GeSi3 in #6, Sb_Ge defect (next to 3 Ge and 1 Si), site fraction 1/8 by r²SCAN → lattice parameter a 6.771 Å, unit-cell edge length b 3.883 Å, c-axis lattice parameter 12.81 Å, average bond length at the dopant site (4 nearest neighbors) 2.590 Å, relative change in mean atomic volume 1.453 %
Ca2CrTaO6 in #12, Pb_Cr defect, site fraction 1/4 by r²SCAN (remark: not the ground state) → lattice parameter a 9.616 Å, unit-cell edge length b 5.553 Å, c-axis lattice parameter 5.544 Å, average bond length at the dopant site (6 nearest neighbors) 2.216 Å, relative change in mean atomic volume 4.414 %
HfFe6Ga6 in #71 by r²SCAN → lattice parameter a 4.983 Å, unit-cell edge length b 8.438 Å, c-axis lattice parameter 8.555 Å
Hg2Zn2STe3 in #8 by r²SCAN → lattice parameter a 16.20 Å, unit-cell edge length b 4.370 Å, c-axis lattice parameter 7.524 Å
Pt6ZnSb in #123 by r²SCAN → lattice parameter a 3.964 Å, c-axis lattice parameter 7.960 Å
Zn2GeSiN4 in #82, Bi_Ge defect, site fraction 1/4 by r²SCAN → lattice parameter a 4.543 Å, c-axis lattice parameter 8.707 Å, average bond length at the dopant site (4 nearest neighbors) 2.183 Å, relative change in mean atomic volume 4.148 %
LiH2SeI in #51 by r²SCAN → lattice parameter a 7.444 Å, unit-cell edge length b 4.306 Å, c-axis lattice parameter 6.736 Å
Sr2Cu in #139 by r²SCAN → lattice parameter a 3.856 Å, c-axis lattice parameter 14.16 Å, crystal density 3.766 g/cm^3, mean NN distance 3.274 Å, shortest interatomic distance 3.274 Å
Ca2Ru2O7 in I41/amd by r²SCAN → lattice parameter a 7.187 Å, c-axis lattice parameter 10.16 Å
In3NSb2 in #119 by r²SCAN → lattice parameter a 4.271 Å, c-axis lattice parameter 17.96 Å
TaMo3CN in #44 by r²SCAN → lattice parameter a 4.310 Å, unit-cell edge length b 4.333 Å, c-axis lattice parameter 8.011 Å, crystal density 10.98 g/cm^3, mean NN distance 2.095 Å, shortest interatomic distance 2.087 Å
CoIn2Te4 in C2 by PBEsol → lattice parameter a 8.518 Å, unit-cell edge length b 12.08 Å, crystal density 6.059 g/cm^3, mean NN distance 2.591 Å, mean separation ⟨d⟩ between cobalt and its 4 closest neighbors 2.496 Å
V2CrGaO6 in #146, Mn_V defect (site 1 of 2), site fraction 1/8 by r²SCAN → lattice parameter a 5.004 Å, c-axis lattice parameter 13.67 Å, average bond length at the dopant site (6 nearest neighbors) 2.089 Å, relative change in mean atomic volume 0.072 %
HfZr6N7 in #139, O_N defect (site 2 of 4), with 14.3% oxygen by r²SCAN → lattice parameter a 3.230 Å, c-axis lattice parameter 32.15 Å, average bond length at the dopant site (6 nearest neighbors) 2.304 Å, relative change in mean atomic volume -0.068 %
SiO2 (silicon(IV) oxide) in #182, Pd_Si defect, site fraction 1/12 by r²SCAN → lattice parameter a 4.995 Å, c-axis lattice parameter 8.751 Å, average bond length at the dopant site (4 nearest neighbors) 1.940 Å, relative change in mean atomic volume 0.518 %
CuAlTe2 (copper aluminium ditelluride) in #122, Ni_Al defect, with 10% nickel by r²SCAN → lattice parameter a 6.018 Å, c-axis lattice parameter 11.99 Å, average bond length at the dopant site (4 nearest neighbors) 2.537 Å, relative change in mean atomic volume -0.926 %
Ba2SrCaTe4 in #10, Br_Te defect (next to 3 Ba, 2 Ca and 1 Sr), site fraction 1/16 by r²SCAN → lattice parameter a 8.295 Å, unit-cell edge length b 4.794 Å, c-axis lattice parameter 8.312 Å, average bond length at the dopant site (6 nearest neighbors) 3.473 Å, relative change in mean atomic volume -0.990 %
RbSmSe2 in #166 by PBEsol → lattice parameter a 4.300 Å, c-axis lattice parameter 23.37 Å, crystal density 5.242 g/cm^3, mean NN distance 3.045 Å, shortest interatomic distance 2.918 Å [expt.: a = 4.28, c = 23.647 Å (153 K, X-ray diffraction)]
InGaAlSb3 in P2, Cd substituting for Ga, 1 in 4 by r²SCAN → lattice parameter a 6.286 Å, unit-cell edge length b 6.290 Å, c-axis lattice parameter 10.04 Å, average bond length at the dopant site (4 nearest neighbors) 2.794 Å, relative change in mean atomic volume 1.256 %
mitrofanovite Pt3Te4, Fe_Pt defect (next to 3 Pt and 3 Te), site fraction 1/12 by r²SCAN → lattice parameter a 4.005 Å, c-axis lattice parameter 37.09 Å, average bond length at the dopant site (6 nearest neighbors) 2.636 Å, relative change in mean atomic volume 0.206 %
rock-salt ZnO in Fm-3m by r²SCAN → lattice parameter a 4.276 Å [expt.: a = 4.275 Å (rocksalt, high-pressure phase, zero-pressure cell, X-ray diffraction)]
RbAg2PS2Se2 in #5, Hg_Ag defect, site fraction 1/8 by r²SCAN → lattice parameter a 10.76 Å, unit-cell edge length b 6.773 Å, c-axis lattice parameter 7.183 Å, average bond length at the dopant site (5 nearest neighbors) 2.993 Å, relative change in mean atomic volume 1.439 %
Sc8P3S4O in #166, As_P defect, site fraction 1/6 by r²SCAN → lattice parameter a 7.314 Å, c-axis lattice parameter 18.07 Å, average bond length at the dopant site (6 nearest neighbors) 2.616 Å, relative change in mean atomic volume 0.635 %
Mo3S4 in #148, I_S defect (4-fold site), site fraction 1/16 by r²SCAN → lattice parameter a 9.358 Å, c-axis lattice parameter 11.03 Å, average bond length at the dopant site (4 nearest neighbors) 2.824 Å, relative change in mean atomic volume 3.773 %
CdZnI4 in #115 by r2SCAN+D3(BJ) → lattice parameter a 4.257 Å, c-axis lattice parameter 12.76 Å
Mg2TeCl2 in R-3m, Bi substituting for Te, 1 in 7 by r2SCAN+D3(BJ) → lattice parameter a 3.890 Å, c-axis lattice parameter 27.49 Å, average bond length at the dopant site (6 nearest neighbors) 2.899 Å, relative change in mean atomic volume 0.049 %
Sc2CoSi2 in P4/mbm by r²SCAN → lattice parameter a 6.138 Å, c-axis lattice parameter 4.183 Å, crystal density 4.321 g/cm^3, mean NN distance 2.485 Å, shortest interatomic distance 2.372 Å
L12 AgPt3 in No. 221, Be atom occupying an Ag lattice site, 1 out of 8 by PBEsol → lattice parameter a 3.923 Å, average bond length at the dopant site (12 nearest neighbors) 2.711 Å, relative change in mean atomic volume -1.241 %
Pb4SnS5 in #166, Ga_Pb defect (site 3 of 4), with 25% gallium by PBEsol → lattice parameter a 4.038 Å, c-axis lattice parameter 50.04 Å, average bond length at the dopant site (6 nearest neighbors) 2.736 Å, relative change in mean atomic volume -6.827 %
MnCoPtZn in #216 by r²SCAN → lattice parameter a 5.968 Å
CuAl4 in I4/mmm, Ge substituting for Al (next to 8 Al and 4 Cu), 5% Ge by r²SCAN → lattice parameter a 2.804 Å, c-axis lattice parameter 18.91 Å, average bond length at the dopant site (12 nearest neighbors) 2.773 Å, relative change in mean atomic volume 0.662 %
Fe3Al (triiron aluminide) in #139 by PBEsol → lattice parameter a 3.990 Å, c-axis lattice parameter 11.39 Å, crystal density 7.124 g/cm^3, mean NN distance 2.446 Å, shortest interatomic distance 2.441 Å [expt.: Fe3Al (Fm-3m): density 6.7 g/cm³]